Simulation summary

[SevenNet-l3i5 (machine-learned potential)] galena (PbS) [Fm-3m], neutral sulfur on the lead site, 32-atom cell, S-rich: formation energy = 1.30 eV
[PET-MAD-S 1.6 (machine-learned potential)] Ga2CS [R3m], (11-20) surface plane, 5.3 Å film: surface energy = 1.22 J/m²
[BLYP+D3(BJ)] SiO2 [Cc], (010) surface, 8.8 Å film: electron affinity = 4.66 eV [experiment: SiO2 (amorphous): electron affinity 0.9 eV (300 K, approximate)]
[DFT (PBEsol)] B-type Sc2O3 [C2/m], (100) surface plane, 10.8 Å film: mean distance to the nearest neighbour = 2.053 Å, distance between the film's outermost nuclei = 9.765 Å, shortest distance between two atoms = 1.999 Å
[DFT (PBEsol)] LaCo2Ge2 [I4/mmm], gadolinium substitutional on lanthanum, 1 in 5: substitution energy = -0.11 eV
[DFT (PBEsol)] YSc2N3 [P-3m1]: lattice constant a = 3.256 Å, lattice constant c = 7.974 Å, density = 5.008 g/cm³, mean distance to the nearest neighbour = 2.287 Å, shortest distance between two atoms = 2.270 Å
[PET-OMAD-S (machine-learned potential)] HfTa2Si6 [C222], (001) surface plane, 19.9 Å film: surface energy = 2.28 J/m²
[DFT (PBE)] W3Ge2Si4 [Fmm2], neutral silicon vacancy (next to 2 Ge, 3 Si and 5 W), 27-atom cell: density of states within about 0.4 eV of the Fermi level = 0.349 states/eV per atom
[DFT (PBEsol)] Cs2SiF6 [Fm-3m]: lattice constant a = 8.835 Å, density = 3.928 g/cm³, mean distance to the nearest neighbour = 2.040 Å, shortest distance between two atoms = 1.720 Å [experiment: a = 8.89 Å (K2PtCl6 type (J1_1))]
[r2SCAN meta-GGA] Ga6N5P [Cm], neutral nitrogen vacancy (site 2 of 5), 24-atom cell: computed gap between filled and empty levels = 0.000 eV
[PET-OMAD-S (machine-learned potential)] HfTa2C3 [I4/mmm]: lowest optical phonon at the zone centre (negative if imaginary) = 126.7 cm⁻¹
[r2SCAN meta-GGA] KCu4Se3 [P4/mmm]: lattice constant a = 3.970 Å, lattice constant c = 9.864 Å [experiment: a = 4.019, c = 9.72 Å]
[DFT (PBEsol)] Sc2InN3 [P-3m1], neutral indium on the scandium site (site 3 of 3), 48-atom cell: computed widest gap near the Fermi level = 0.715 eV, computed gap between filled and empty levels = 0.715 eV
[DFT (PBE)] IrSn2 [Fm-3m], cadmium substitutional on tin, 1 in 16: density of states within about 0.4 eV of the Fermi level = 0.457 states/eV per atom
[RPBE] Au [I4/mmm], (100) surface plane, 11.9 Å film: work function = 4.75 eV [experiment: Au (Fm-3m): work function 5.22 eV ((100) face)]
[DFT (PBE)] β-Mg2P2O7 [C2/m], (110) surface plane, 15.0 Å film: computed smallest direct gap = 5.054 eV
[DFT (PBE)] Sc2GaN3, (10-10) film, about 8 Å thick ({211} on the underlying cubic axes), with Bi for the outermost Sc: ionization potential = 4.15 eV
[r2SCAN meta-GGA] K3NbSe4 [R3c]: volume = 32.6 Å³ per atom
[DFT (PBEsol)] Sc2AlBiO6 [R3]: mean electronic relative permittivity = 5.489, long-wavelength refractive index (mean over directions) = 2.343, birefringence (extraordinary less ordinary index) = -0.029
[optB88-vdW] ordered Cd0.5Zn0.5Se0.75Te0.25 [Pmm2], antimony substitutional on selenium (site 2 of 2), 1 in 12 (remark: doubtful): net spin moment of the cell = 0.108 μB, largest spin moment on one atom = 0.017 μB
[DFT-LDA] CdI2-type HfS2, sheet, 3 layers: computed band gap = 1.00 eV [experiment: bulk HfS2 (P-3m1): band gap 1.96 eV (indirect)]
[DFT (PBEsol)] ordered Cd0.5Zn0.5Se [P-4m2], neutral selenium vacancy, 32-atom cell: mean outward shift of the defect site's first shell of neighbours = -0.134 Å, largest shift of a host atom = 0.733 Å
[DFT-LDA] ordered Ge0.1875Si0.8125 [Pm], neutral silicon vacancy (site 10 of 13), 32-atom cell, Si-rich (remark: doubtful: it includes the strain energy of another functional's geometry): formation energy = 3.37 eV
[DFT (PBEsol)] FeB-type TiSi [Pnma], (001) surface plane, 9.9 Å film: density of states within about 0.2 eV of the Fermi level = 0.845 states/eV per atom
[HSE06@PBE] LaP3O9 [C2221]: computed widest gap near the Fermi level = 7.668 eV, computed gap between filled and empty levels = 7.668 eV
[MACE-MPA-0 (machine-learned potential)] TaMoSe4 [P-6m2], S substituting for Se (next to 3 Mo), 1 in 16 (remark: doubtful: it includes the strain energy of another functional's geometry): substitution energy = -0.19 eV
[DFT (PBE)] Hf2Si3C5 [Cm], tantalum substitutional on hafnium (site 1 of 2), 1 in 6 (remark: doubtful: it relaxed to a cell whose proportions differ from the given one's by over 8%): net spin moment of the cell = 0.747 μB, largest spin moment on one atom = 0.120 μB
[DFT (PBEsol)] Zr3WRu2Si3 [Amm2]: density of states within about 0.4 eV of the Fermi level = 0.393 states/eV per atom
[PET-OMAD-S (machine-learned potential)] Au2In3Sn [R3m]: volume = 23.6 Å³ per atom
[DFT (PBEsol)] WCoSi4 [P4/mmm], Al substituting for Co, 1 in 4: lattice constant a = 3.550 Å, lattice constant c = 6.848 Å, mean distance from the doped site to its 8 nearest neighbours = 2.459 Å, change in volume per atom = 3.558 %
[HSE06@PBE] ZnPS3 [C2/m], sheet, 2 layers: electron affinity = 3.43 eV
[HSE06@PBE] t-ZrO2, (100) surface plane, 7.2 Å film: computed band gap = 5.36 eV [experiment: bulk ZrO2 (tetragonal, P42/nmc): band gap 5.8 eV]